DFT results

HSE06 predicts that Ta2NbWRu2 (space group Cmmm) (-1.5% axial strain in the [001] direction) has a calculated band gap E_g of 0.00 eV. PBEsol predicts that GdGa3O6 (space group R3) (ε = +2.4% along [0001], all other strain components zero) has a lowest q = 0 optical phonon frequency ν_opt (minus sign if imaginary) of 122.4 cm⁻¹. optB86b-vdW predicts that PtAl (space group P4/nmm) (remark: doubtful: it includes the strain energy of another functional's geometry) has a ΔH_f of -0.96 eV per atom. When PtAl (P213) is measured, the formation enthalpy is -47.95 kcal/mol (298 K). HSE06 predicts that Ga3AlPBi3 (space group Pmm2) (remark: doubtful: it includes the strain energy of another functional's geometry) has a ΔH_f of -0.12 eV per atom. HSE06 gives Pb3ZrTi2O9 (space group P4mm) a calculated band gap E_g of 3.07 eV. PBEsol gives Sn2Ge3Se2Te2S (space group Cm) a ΔH_f of -0.22 eV per atom. MACE-MPA-0 (machine-learned potential) predicts that ordered PtGe0.5Si0.5 (space group Fm-3m) (remark: without LO-TO splitting) has a top zone-centre optical mode of 160 cm⁻¹. r2SCAN gives HfTiCN (space group I41md) a density of 9.511 g/cm^3, an average nearest-neighbor distance of 2.190 Å, a lattice parameter a of 4.448 Å, a cell length c of 8.908 Å and an average Ti-site bond length (6 nearest neighbors) of 2.216 Å. r2SCANh gives RbOsF6 (space group R-3) (on the lattice of KOsF6) a largest single-site spin moment (m_max) of 1.702 μB. PBEsol predicts that Eu2PdPtGe6 (space group Amm2) has a lowest q = 0 optical phonon frequency ν_opt (minus sign if imaginary) of 69.44 cm⁻¹. r2SCAN0 gives NaMgBi (space group F-43m) a calculated smallest direct gap of 1.491 eV. MACE-MPA-0 (machine-learned potential) predicts that CsTiO6Br (space group P312) has a lowest q = 0 optical phonon frequency ν_opt (minus sign if imaginary) of 24.23 cm⁻¹. PBEsol predicts that GaB3Sb4 (space group Pmm2) has a calculated band gap E_g of 0.00 eV. r2SCAN predicts that Cd4Hg2Se4TeS (space group Cm) (remark: without LO-TO splitting) has a top zone-centre optical mode of 254 cm⁻¹. PET-OMat-S (machine-learned potential) predicts that BaHfV2O8 (space group P-3m1) (remark: without LO-TO splitting) has a top zone-centre optical mode of 951 cm⁻¹. PBEsol gives CaZrSi2O7 (space group C2) a static ε_r of 11.7. MS0 gives CsRbH2I4 (space group I422) a calculated smallest direct gap of 4.233 eV. r2SCAN gives B2 LaIn a maximum zone-centre vibrational frequency of the computational cell of 108.5 cm⁻¹ and a polycrystalline Poisson's ratio ν (Hill average) of 0.318. HISS gives Ti3TaAl4 (space group C2/m) a density of states within about 0.2 eV of the Fermi energy of 0.469 states/eV per atom. PBEsol predicts that LaPtAl3 (space group I4mm) has a bulk modulus B of 98 GPa. vdW-DF-cx gives VF3 (space group Pm-3m) a mean atomic volume of 14.2 Å^3/atom. In experiments on VF3 (R-3c), the volume is 12.95 Å³/atom (diffraction). SevenNet-0 (machine-learned potential) gives Li2GeSe2Te (space group Imm2) ((001) plane strained biaxially by +1.5%) a mean atomic volume of 26.5 Å^3/atom. r2SCAN gives SbAlF6 (space group R-3) (in the IrAlF6 lattice) a calculated smallest direct gap of 4.657 eV. PBEsol predicts that Cs2TaOF5 (space group I4mm) has a bulk modulus B of 14 GPa.